DFT results

HSE run on orthorhombic SnTa2Se4 in Imm2 finished: calculated energy gap = 0.0 eV
r²SCAN run on orthorhombic BaO6Cl2 in Fdd2, (010) facet, 10.0 Å thick finished: calculated energy gap = 5.7 eV
r²SCAN run on L12 Al3Yb, (111) facet, 9.7 Å thick finished: calculated energy gap = 0.0 eV; vs experimental value: bulk Al3Yb (Pm-3m): band gap = 0 eV (a metal, no gap)
PBEsol+U run on monoclinic MnKF4 in P2_1/c, (010) facet, 11.5 Å thick finished: calculated energy gap = 2.2 eV